Calculated properties

DFT (PBEsol) gives the Ag-Cu-Sn compound Ag3Cu3Sn2 (Amm2) (+1.6% (001) biaxial strain) a DOS near E_F (about ±0.2 eV) of 0.273 states/eV per atom and an average in-plane normal stress (+ tensile, − compressive) of 1.790 GPa.
DFT (PBEsol) predicts that In6P5As (Cm) has an E_f of -0.20 eV per atom.
DFT (PBE) gives cobalt nickel silicide (CoNi2Si2) (I4/mmm) (pressurized to 3 GPa) a lattice parameter a of 3.406 Å, a lattice constant c of 10.40 Å, a D_calc of 6.397 g/cm3, an avg. NN distance r_NN of 2.328 Å and an average distance from the Co site to its 16 nearest neighbors of 2.882 Å.
DFT (PBEsol) predicts that SnGeSi2O8 (C2) has a lattice parameter a of 7.137 Å, a unit-cell edge length b of 7.122 Å, a lattice constant c of 7.250 Å, a D_calc of 3.385 g/cm3, an avg. NN distance r_NN of 1.668 Å and a β (conventional cell) of 90.00 degrees.
PET-OMAD-S (machine-learned potential) gives 2H-GaAs a volume of 22.7 Å³/atom. Experiment gives GaAs (F-43m) a volume of 22.59 Å³/atom (diffraction).
DFT (LDA) gives magnesium cadmium fluoride (MgCdF4) (Cmmm) (+1.5% (010) biaxial strain) a frequency of the lowest Γ-point optical mode (negative values denote imaginary frequencies) of 38.76 cm^-1.
PET-MAD-S 1.6+D3(BJ) (machine-learned potential) predicts that aluminum gallium nitride (Al3GaN4) (P3m1) ([1-100]–[0001] shear strain: +3%) has a strain energy of 3.347 meV atom⁻¹ and a shear stress of 3.352 GPa.
DFT (PBEsol) predicts that lithium aluminum hafnium oxide (LiAlHf2O6) (Pmm2) (lattice parameters set to LiAlTi2O6 values) (remark: doubtful) has a hole effective mass (harmonic mean over directions) of 3.114 m0.
vdW-DF-C09 gives V2S3Se (P3m1) a magnetic moment per atom of 0.24 μB per atom.
PBE+D3 gives SnSi3O8 (Immm) a theoretical band-gap energy of 3.11 eV.
PBE+D3(BJ) gives In4Te2SeS (P3m1) a D_calc of 5.451 g/cm3, an avg. NN distance r_NN of 2.723 Å, a lattice parameter a of 4.161 Å, a lattice constant c of 16.77 Å and an average distance from the In site to its 4 nearest neighbors of 2.749 Å.
GW (G0W0 from PBE) gives tin fluoride (SnF2) (Fm-3m) a theoretical band-gap energy of 4.87 eV.
DFT (r2SCAN) gives Ag2CO3 (P21/m) (remark: without LO-TO splitting) a highest-frequency Γ mode without LO–TO splitting of 1515 cm^-1.
DFT (PBEsol) gives nickel oxide (NiO) (R-3m) (under uniaxial strain of +2.4% in the [0001] direction, other dimensions fixed) a magnetic moment per atom of 0.00 μB per atom.
PET-MAD-S 1.6 (machine-learned potential) gives Nb2CSi (R-3m) an E_f of -0.52 eV per atom.
DFT (LDA) gives magnesium zinc oxide (MgZn4O5) (R3m) (+3% (0001) biaxial strain) an electron effective mass m* of 0.14 m0.
DFT (PBEsol) gives cobalt magnesium titanium oxide (CoMgTi4O8) (F-43m) (remark: doubtful) a magnetic moment per atom of 0.07 μB per atom.
DFT (PBEsol) predicts that silver gold selenide (AgAuSe) (Cmcm) has a frequency of the lowest Γ-point optical mode (negative values denote imaginary frequencies) of 25.34 cm^-1.
DFT (LDA) predicts that lithium niobium sulfide (Li3NbS4) (P-43m) has an E_f of -1.18 eV per atom.
DFT (PBE) predicts that cadmium hafnium tin oxide (Cd2HfSnO6) (P4/mmm) has an E_f of -1.65 eV per atom.
GFN1-xTB (tight binding) gives In5P4As (R3m) a Hill shear modulus of 22.66 GPa, a Young's modulus (Voigt–Reuss–Hill average) of 60.85 GPa, an elastic stiffness c11 of 99.54 GPa, an elastic stiffness c12 of 49.74 GPa, an elastic stiffness c13 of 44.16 GPa and an elastic stiffness c33 of 105.5 GPa.
DFT (PBE) gives VNbCB (R3m) a D_calc of 6.530 g/cm3, an avg. NN distance r_NN of 2.161 Å, a lattice parameter a of 3.109 Å, a lattice constant c of 15.19 Å and an average distance from the B site to its 6 nearest neighbors of 2.221 Å.
DFT (PBE) gives Bi4P3Cl3 (Cm) a DOS near E_F (about ±0.2 eV) of 0.257 states/eV per atom.
PET-MAD-S 1.6+D3(BJ) (machine-learned potential) predicts that BiTeF (P6_3mc) has a Hill shear modulus of 10.23 GPa, a Young's modulus (Voigt–Reuss–Hill average) of 27.66 GPa, an elastic stiffness c11 of 78.58 GPa, an elastic stiffness c12 of 31.46 GPa, an elastic stiffness c13 of 16.83 GPa and an elastic stiffness c33 of 30.78 GPa.